Crystal	Symmetry	System	Method	Remark	Result	observed
VNiO<sub>4</sub>	Cmcm	-	hybrid DFT (HSE06)	-	magnetization M 0.17 μ_B/atom	-
Ni<sub>12</sub>CaB<sub>6</sub>	R-3m	-	DFT (r2SCAN)	-	incompressibility 195 GPa	-
InVTi<sub>2</sub>	Fm-3m	(2 1 0) slab	DFT (r2SCAN)	-	γ<sub>surf</sub> 1.76 J m-2	-
ordered MgSn<sub>0.5</sub>Si<sub>0.5</sub>N<sub>2</sub>	I-42m	-	r²SCAN+rVV10	-	formation energy from the elements -0.92 eV atom⁻¹	-
CdAlSbS	R3m	-	r²SCAN+rVV10	-	ρ<sub>calc</sub> 4.51 g/cm³; formation energy with respect to competing phases 36 meV atom⁻¹; E<sub>coh</sub> per atom 3.29 eV atom⁻¹	-
Ga<sub>6</sub>FeGe<sub>2</sub>	P-62m	-	DFT (r2SCAN)	-	ρ<sub>calc</sub> 6.85 g/cm³; formation energy with respect to competing phases 183 meV atom⁻¹; E<sub>coh</sub> per atom 3.14 eV atom⁻¹; D(E<sub>F</sub>) 0.26 per eV per atom	-
Mg2Si5N8	Cc	-	hybrid DFT (HSE06)	-	theoretical electronic band gap 4.69 eV	-
Ni<sub>2</sub>Sc<sub>7</sub>Te<sub>2</sub>	Imm2	-	DFT (r2SCAN)	-	ρ<sub>calc</sub> 4.82 g/cm³; formation energy with respect to competing phases 5 meV atom⁻¹; E<sub>coh</sub> per atom 4.51 eV atom⁻¹; D(E<sub>F</sub>) 0.74 per eV per atom	-
Sn<sub>3</sub>NiNa<sub>2</sub>O<sub>8</sub>	R3m	-	hybrid DFT (HSE06)	-	formation energy from the elements -1.64 eV atom⁻¹	-
Au<sub>4</sub>Cu<sub>3</sub>Pd	P4/mmm	-	DFT (r2SCAN)	-	formation energy from the elements -0.08 eV atom⁻¹	-
sodium hexafluorocobaltate (Na<sub>3</sub>CoF<sub>6</sub>)	P2<sub>1</sub>/c	-	r²SCAN+rVV10	-	incompressibility 62 GPa	-
Nb<sub>4</sub>Li<sub>3</sub>O<sub>12</sub>	P1	-	DFT (r2SCAN)	-	formation energy from the elements -2.66 eV atom⁻¹	-
PdThTe2	P3m1	-	hybrid DFT (HSE06)	-	theoretical direct band gap 1.87 eV; theoretical E<sub>gap</sub> with SO coupling 1.14 eV	-
CdAu<sub>8</sub>	I4/mmm	-	DFT (r2SCAN)	-	incompressibility 145 GPa	-
BaP3	C2/m	-	r²SCAN+rVV10	-	formation energy from the elements -0.82 eV atom⁻¹	-
Zr2Ni3	Fdd2	-	DFT (r2SCAN)	-	ρ<sub>calc</sub> 7.92 g/cm³; formation energy with respect to competing phases 54 meV atom⁻¹; E<sub>coh</sub> per atom 5.46 eV atom⁻¹; D(E<sub>F</sub>) 0.657 per eV per atom	Zr2Ni3 (amorphous): density 7.81 g/cm³
dehydroxylated pyrophyllite (Al<sub>2</sub>Si<sub>4</sub>O<sub>11</sub>)	P-1	-	r²SCAN+rVV10	-	incompressibility 57 GPa	-
V<sub>2</sub>Mg<sub>4</sub>O<sub>9</sub>	P-3c1	(10-14) slab	r²SCAN+U	-	VBM depth below vacuum 6.46 eV	-
hP12-tungsten diboride	P6<sub>3</sub>/mmc	-	DFT (r2SCAN)	-	incompressibility 337 GPa	bulk modulus 349 GPa (powder, ultrasonic)
LiLa2ReO6	P21/c	-	DFT (r2SCAN)	-	cell volume per atom 12.5 Å3/atom	-
Y<sub>4</sub>GeS<sub>3</sub>	R-3m	temperature: 300	Boltzmann equation in r²SCAN	without scattering by electrons; metallic, and in good metals electrons carry most of the heat; the lattice part leaves out scattering by electrons, so may be too high	direction-averaged lattice contribution to the thermal conductivity at room temperature from Boltzmann transport theory at the r2SCAN level 9.96 W/m-K; minimum over directions of the lattice thermal conductivity κ<sub>l</sub> at room temperature from r2SCAN Boltzmann transport 7.43 W/m-K; max/min LTC anisotropy at room temperature (DFT-r2SCAN + BTE) 1.51	-
iron(II) chromite (FeCr<sub>2</sub>O<sub>4</sub>)	I4<sub>1</sub>/amd	-	r²SCAN+U	-	cell volume per atom 10.6 Å3/atom	FeCr2O4 (Fd-3m): volume 10.50 Å³/atom (diffraction)
diphosphoryl tetrafluoride (P<sub>2</sub>O<sub>3</sub>F<sub>4</sub>)	Pcca	(2 1 0) slab	r²SCAN+rVV10	-	γ<sub>surf</sub> 0.12 J m-2	-
AlMg<sub>2</sub>Sm<sub>3</sub>	P-3m1	-	DFT (r2SCAN)	4f moments left out	magnetization M 0.00 μ_B/atom	-